Computed values

When GeHfO₈Sn₂ (space group #47) (-1.6% biaxial strain in the (100) plane) is calculated with MACE-MPA-0 (machine-learned potential), the V/N is 11.7 Å³ per atom.
When ScVZn₂ (space group #123) is calculated with DFT-LDA, the total magnetic moment per atom is 0.25 μB per atom.
We ran PET-OMat-S (machine-learned potential) on CrHf₂N₅Nb₂ (space group #139) (-1.2% biaxial strain in the (001) plane) and found that its V/N is 10.8 Å³ per atom.
When Mo₃S₅Se₃W (space group #8) (-1.5% biaxial strain in the (100) plane) is calculated with GFN1-xTB (tight binding) (remark: doubtful: it relaxed to a cell whose proportions differ from the given one's by over 8%), the V/N is 17.7 Å³ per atom.
We ran GGA-PBE on AuCoGeSi (space group #31) (-1.2% biaxial strain in the (010) plane) and found that its electronic density of states near the Fermi level (within about 0.2 eV) is 0.374 states/eV per atom.
We ran AM05 on CaO₆Sn₂Sr (space group #123) and found that its V/N is 13.5 Å³ per atom.
We ran GGA-PBEsol on β-Ge₃N₄ (remark: without LO-TO splitting) and found that its highest optical phonon frequency at Γ is 890 cm-1. Measurements on Ge3N4 (Fd-3m) find a highest zone-centre phonon of 856 cm⁻¹ (powder, Raman spectroscopy).
When FeSbV (space group #216) is calculated with MACE-MPA-0 (machine-learned potential) (remark: without LO-TO splitting), the highest optical phonon frequency at Γ is 215 cm-1.
When NbSe₂Te₂Tl (space group #187) is calculated with rev-vdW-DF2, the formation energy is -0.10 eV atom⁻¹.
When Co₃Fe₂Ni₃ (space group #115) is calculated with RPBE, the electronic density of states near the Fermi level (within about 0.2 eV) is 0.792 states/eV per atom, the DOS spin polarization near E_F is -60.30 % and the maximum local spin moment is 2.811 μ_B.
When Ge₂MoSi₂W (space group #8) (-2% biaxial strain in the (010) plane) is calculated with GGA-PBE, the V/N is 14.1 Å³ per atom.
We ran GGA-PBEsol on CsI₃V (space group #194) (spins ferromagnetic) and found that its total magnetic moment per atom is 0.60 μB per atom.
We ran GGA-PBEsol on Sc2AlGaO6 (space group R3) (+2.4% biaxial strain in the (0001) plane) and found that its unit-cell parameter a is 5.240 Å, its c is 13.21 Å, its mass per unit volume is 4.483 g cm⁻³, its average nearest-neighbor distance is 1.963 Å, its minimum distance from Ga to its nearest neighbors is 1.959 Å and its d_max from Ga to its first coordination shell is 2.111 Å.
We ran r²SCAN on KLaSiS4 (space group P21/m) (+2.4% biaxial strain in the (001) plane, other dimensions held) and found that its m_e* is 1.59 m_0.
We ran GFN1-xTB (tight binding) on Mo₄S₇Se (space group #8) (remark: doubtful: it relaxed to a cell whose proportions differ from the given one's by over 8%) and found that its directional harmonic mean hole mass ⟨1/m_h*⟩⁻¹ is 1.218 m_0, its Hill shear modulus is 23.42 GPa, its VRH-averaged elastic modulus E is 61.00 GPa and its ν_VRH is 0.302.
When LiN₃Ti₂ (space group #63) is calculated with HSEsol, the calculated direct gap E_g,dir is 0.550 eV.
We ran r²SCAN on HfN₄Nb₂Zr (space group #25) (-2% biaxial strain in the (001) plane) and found that its unit-cell parameter a is 3.002 Å, its b is 5.404 Å, its c is 5.374 Å, its mass per unit volume is 9.745 g cm⁻³, its average nearest-neighbor distance is 2.206 Å and its minimum distance from Nb to its nearest neighbors is 2.207 Å.
When Al₁₀TaW (space group #149) is calculated with rSCAN, the calculated bandgap energy is 0.00 eV.
We ran r2SCAN+rVV10 on GaB5N3P3 (space group P3m1) (at 3 GPa) and found that its calculated bandgap energy is 0.00 eV.
When Pd3AuSn2 (space group P-3m1) (-1% uniaxial strain along [1-100]) is calculated with GGA-PBEsol, the average strain perpendicular to the loading direction is 0.424 %.
We ran GGA-PBEsol on Ti6VC2N5 (space group R3m) (+1% biaxial strain in the (0001) plane) and found that its calculated bandgap energy is 0.00 eV.
When Al₂N₄ScY (space group #123) is calculated with r²SCAN, the mass per unit volume is 4.564 g cm⁻³, the average nearest-neighbor distance is 2.136 Å, the unit-cell parameter a is 3.164 Å, the c is 8.863 Å and the average nearest-neighbor distance at the 6-coordinate Y site is 2.264 Å.
When AgFeOS (space group #160) is calculated with GGA-PBE, the mass per unit volume is 6.515 g cm⁻³, the average nearest-neighbor distance is 2.246 Å, the unit-cell parameter a is 3.056 Å, the c is 20.02 Å and the average nearest-neighbor distance at the 15-coordinate S site is 2.860 Å.
We ran PET-OMat-S (machine-learned potential) on CoNi₂Si₄Ti (space group #6) (remark: without LO-TO splitting) and found that its highest optical phonon frequency at Γ is 425 cm-1.
When HfO₆Pb₂Ti (space group #225) (+0.75% biaxial strain in the (001) plane) is calculated with PBE+U, the V/N is 13.7 Å³ per atom.
When Bi₃LiSe₆Tl₂ (space group #12) (+1.5% biaxial strain in the (010) plane, other dimensions held) is calculated with HSE06@PBE, the calculated direct gap E_g,dir is 1.138 eV.
We ran GGA-PBE on NbO₄V (space group #113) and found that its electronic density of states near the Fermi level (within about 0.4 eV) is 0.337 states/eV per atom, its DOS spin polarization near E_F is 85.84 % and its maximum local spin moment is 1.837 μ_B.
We ran GFN1-xTB (tight binding) on AlAs₆B₅ (space group #189) (remark: doubtful: the gap is so narrow that the bands may be inverted) and found that its directional harmonic mean hole mass ⟨1/m_h*⟩⁻¹ is 0.325 m_0.
When MgGeO2 (space group C2/m) is calculated with rev-vdW-DF2, the m_e* is 0.54 m_0.
When CuGaInO₄ (space group #160) (+1.5% uniaxial strain along [11-20]) is calculated with PET-OMat-S (machine-learned potential), the energy relative to the unstrained structure is 0.637 meV/atom and the uniaxial stress σ (positive in tension) is 1.081 GPa.
When CGaLi (space group #194) is calculated with MACE-MPA-0 (machine-learned potential) (remark: without LO-TO splitting), the highest optical phonon frequency at Γ is 601 cm-1.
When AgAlMo₂O₈ (space group #3) (-1.5% biaxial strain in the (001) plane) is calculated with GGA-PBE, the unit-cell parameter a is 4.656 Å, the b is 5.733 Å, the c is 5.065 Å, the mass per unit volume is 5.585 g cm⁻³, the average nearest-neighbor distance is 1.870 Å and the minimum distance from Ag to its nearest neighbors is 2.199 Å.